Q: What does r²SCAN give for Ti6Ga2BC in Fm-3m?
A: The formation energy is -0.61 eV/atom.

Task: estimate the EAM (force field) result for CoCuPd8 in Cmmm (under 6 GPa).
Answer: lowest optical phonon at the zone centre (negative if imaginary) 90.72 cm⁻¹

Task: estimate the GGA-PBEsol result for InGa2BAs3P in Cm (remark: without LO-TO splitting).
Answer: highest zone-center phonon 614 cm-1

Task: estimate the MACE-MPA-0 (machine-learned potential) result for MgCu2GeTe4 in I-42m (biaxially strained by +3% in the (001) plane).
Answer: volume 30.0 Å³/atom

Task: estimate the r²SCAN result for TiCu5Sb in P4/mmm.
Answer: density 7.747 g/cm³, mean distance to the nearest neighbour 2.620 Å, lattice constant a 3.684 Å, lattice constant c 7.699 Å and mean distance from the Cu site to its first shell of neighbours 2.627 Å

Q: What does GGA-PBEsol give for Sr2PbS3 in P-3m1 (remark: without LO-TO splitting)?
A: The highest zone-center phonon is 256 cm-1.

Q: What does HSE give for Ta2VPd9 in P-3m1?
A: The calculated band gap is 0.00 eV.

Q: What does r2SCAN-L give for L12 Pt3In in Pm-3m (biaxially strained by -0.8% in the (111) plane)?
A: The volume is 16.5 Å³/atom.
Experimentally, unstrained Pt3In (Pm-3m) has a volume of 15.86 Å³/atom (diffraction).

Q: What does GGA-PBEsol give for Rb2CdSnCl6 in R-3?
A: The volume is 29.6 Å³/atom.

Task: estimate the DFT-LDA result for Ag2ZnGeTe4 in I-42m.
Answer: formation energy -0.08 eV/atom

Q: What does r²SCAN give for CsTlTiCl5Br in Imm2 (remark: doubtful)?
A: The hole mass (harmonic mean over directions) is 1.327 m_e.

Task: estimate the r²SCAN result for WAlS4 in C2/m.
Answer: volume 19.0 Å³/atom